Simulation summary

Task: estimate the DFT-PBEsol result for Ba2Cr2OSe2F2 [I4/mmm, #139] (remark: not the ground state).
Answer: near-Fermi-level density of states (DOS, window half-width ≈ 0.2 eV) 0.350 states/eV per atom, spin polarization near the Fermi level 61.14 %, arithmetic mean of the Voigt and Reuss shear moduli 32.82 GPa, isotropic Young's modulus in the Voigt–Reuss–Hill (VRH) scheme 83.82 GPa, elastic stiffness coefficient c11 112.5 GPa and elastic stiffness coefficient c12 58.49 GPa

Q: What does MS-PBEl give for Ga5P3Sb2 [R3m, #160] (remark: doubtful: it includes the strain energy of another functional's geometry)?
A: The E_form is -0.22 eV atom⁻¹.

Q: What does DFT-HSE06 give for RbYS2 [P6_3/mmc, #194] ((10-10)-plane biaxial strain: +2.25%)?
A: The calculated bandgap energy is 3.29 eV.
In the lab, RbYS2 (R-3m) shows an optical gap of 4.04 eV (at room temperature, from photoluminescence excitation spectra, on an Eu-doped single crystal).

Task: estimate the DFT (LDA) result for hexagonal La2O3 [P-3m1] (+1.5% uniaxial strain along [1-100], other dimensions held).
Answer: strain energy 2.216 meV per atom and longitudinal stress in uniaxial tension (+) or compression (−) 3.330 GPa